## ScInGa2O6 [No. 146], Ga-site Zn (site 2 of 2), 25% Zn-doped
PBEsol results
total spin moment per cell: 1 Bohr magnetons
largest local spin magnetic moment μ_spin: 0.113 Bohr magnetons

## dhcp palladium(10-10) slab [No. 194], t_film = 9.5 Å
PBE results
WF: 5.2 eV
experiment: Pd (fcc (A1), Fm-3m): work function 4.99 eV

## Sr2ZrSnO6(100) slab [No. 127], t_film = 5.8 Å
PET-OMat-S (machine-learned potential) results
surface energy γ: 0.9 J m-2

## CdHgSTe(11-20) slab [No. 156], t_film = 4.4 Å
PBE results
electron affinity: 3.7 eV

## In5P3Sb2 [R3m]
r2SCAN+D4 results
cell volume per atom: 29 Å^3/atom

## lead sulfite (PbSO3) [No. 11]
PBEsol results
formation energy per atom: -1.4 eV atom⁻¹
experiment: PbSO3 (phase not stated): formation enthalpy -669.9 kJ/mol (298 K)

## CuCr2Se4 [No. 227]
r2SCAN results
N(E) within ~0.4 eV of EF: 0.290 states/eV per atom
degree of spin polarisation around EF: 51.77 %
largest local spin magnetic moment μ_spin: 2.733 Bohr magnetons
experiment: ordered moment 2.8079 μB (spinel, for Cr, 4.2 K, B site)

## Ag3Al4 [No. 160]
PBEsol results
cell volume per atom: 16 Å^3/atom

## cadmium oxide (CdO) [No. 225], (001) surface plane, t_film = 4.7 Å
LDA results
remark: doubtful: it includes the strain energy of another functional's geometry
surface energy γ: 0.9 J m-2
experiment: CdO (Fm-3m): mean surface energy 0.5 J/m² (rough surface enthalpy from heat of dissolution of powder, heat of solution calorimetry)

## bismuth niobate (BiNbO4) [No. 31]
TPSS results
calculated bandgap energy: 2.2 eV
experiment: BiNbO4 (phase not stated): band gap 2.6 eV

## D023 zirconium trialuminide(100) slab, t_film = 8.0 Å
r2SCAN results
surface energy γ: 1.8 J m-2

## ZnCdSe2 [R3m], neutral Cd vacancy, 28-atom cell
PBE results
remark: doubtful
total spin moment per cell: 0.001 Bohr magnetons

## Y2Sc3N5(100) slab [No. 12], t_film = 4.7 Å
PBEsol results
average nearest-neighbour interatomic distance: 2.080 angstrom
height difference between the highest and lowest nuclei in the film: 3.357 angstrom
closest atom–atom distance: 1.991 angstrom

## VNbC2 [No. 123]
SevenNet-0 (machine-learned potential) results
formation energy per atom: -0.4 eV atom⁻¹

## CsGeBr2Cl(010) slab [No. 8], t_film = 16.0 Å
r2SCAN results
electron affinity: 3.2 eV

## TiMo2TaS8 [No. 25], S-site As (next to 1 Mo and 2 Ti), 1 in every 32 substituted
r2SCAN+D3(BJ)-ATM results
remark: doubtful: it includes the strain energy of another functional's geometry
energy of substitution: 2.2 eV

## InGa3Al2As4N2 [Cm]
WC results
cell volume per atom: 19 Å^3/atom

## InGaS3(11-20) slab [No. 161], t_film = 6.4 Å
HSE06@PBE results
calculated bandgap energy: 2.1 eV
experiment: bulk InGaS3 (P61): band gap 2.73 eV (imaging spectroscopic ellipsometry)

## W2Mo [Cmme], (110) surface, 6.4 Å film
EAM (force field) results
surface energy γ: 2.9 J m-2

## SnSiGe2(100) slab [No. 31], H-capped slab of thickness 6.2 Å
PBE results
remark: doubtful: it includes the strain energy of another functional's geometry
surface energy γ relative to the bulk crystal and gas-phase H2: 0.287 J m-2

## Co2AlPb2(10-10) slab [No. 164], t_film = 3.5 Å
RPBE results
WF: 4.0 eV

## SiH [No. 164], two-dimensional crystal, 1 monolayer
rev-vdW-DF2 results
formation energy per atom: 0.1 eV atom⁻¹

## NbMoS4 [No. 187], S-site N (next to 3 Nb), doped with 25% nitrogen and biaxially strained by +3% in the (0001) plane
PBE+D3(BJ) results
N(E) within ~0.4 eV of EF: 0.138 states/eV per atom

## CoAl2O4 [Fd-3m]
r2SCAN results
largest local spin magnetic moment μ_spin: 2.432 Bohr magnetons
experiment: ordered moment 2.4 μB (spinel, powder, for Co, 1.6 K, zero-field 59Co NMR with measured hyperfine coupling)

## hexagonal close-packed osmium, substitutional Ag, doped with 2.78% silver and biaxially strained by +1.5% in the (0001) plane
PBEsol results
N(E) within ~0.4 eV of EF: 0.590 states/eV per atom

## Li6ZnO4 [No. 137], neutral O-site vacancy, simulation box of 44 atoms
LDA results
calculated largest eigenvalue gap in the neighborhood of the Fermi level: 2.478 eV
calculated energy gap between occupied and unoccupied states: 2.478 eV

## sodium yttrium oxide (NaYO2) [No. 166]
PBE results
cell volume per atom: 14 Å^3/atom
experiment: NaYO2 (C2/c): volume 13.62 Å³/atom (diffraction)

## TaNbO5(010) slab [No. 8], t_film = 3.9 Å
PBE results
average nearest-neighbour interatomic distance: 1.857 angstrom
height difference between the highest and lowest nuclei in the film: 2.235 angstrom
closest atom–atom distance: 1.827 angstrom

## SrZn2AsSb(11-20) slab [No. 156], t_film = 6.5 Å
MACE-MPA-0 (machine-learned potential) results
surface energy γ: 0.5 J m-2

## CoCuTe4(001) slab [No. 14], t_film = 9.5 Å
vdW-DF results
N(E) within ~0.2 eV of EF: 0.659 states/eV per atom

## Sc4HfZrO10 [No. 38]
r2SCAN results
cell volume per atom: 14 Å^3/atom

## antifluorite dicalcium silicide
r2SCAN+D3(BJ) results
calculated bandgap energy: 0.8 eV
experiment: Ca2Si (Pnma): band gap 0.9 eV (298 K)